Calculated properties

Crystal; Symmetry; System; experiment; Functional; Remark; Result
SrPb2O2I2; C2/m; -; -; rVV10; -; wavenumber of the lowest-lying optical phonon at the Brillouin zone centre (negative if imaginary) 40.30 cm⁻¹
Ge3Si7; No. 160; (0001) in-plane biaxial strain of +1.5%, no out-of-plane cell relaxation; Ge3Si7 (alloy, Fd-3m): highest zone-centre phonon 499 cm⁻¹ (film, Raman); DFT (PBEsol); without LO-TO splitting; top zone-centre optical mode 481 cm⁻¹
NaAlSe2; No. 5; [010] axis strained by +2.4%, remaining dimensions unchanged; -; DFT (r2SCAN); -; calculated minimum direct band gap 3.353 eV
Ti2MoNi; No. 225; -; -; DFT (PBEsol); -; average volume per atom 14.1 Å³ per atom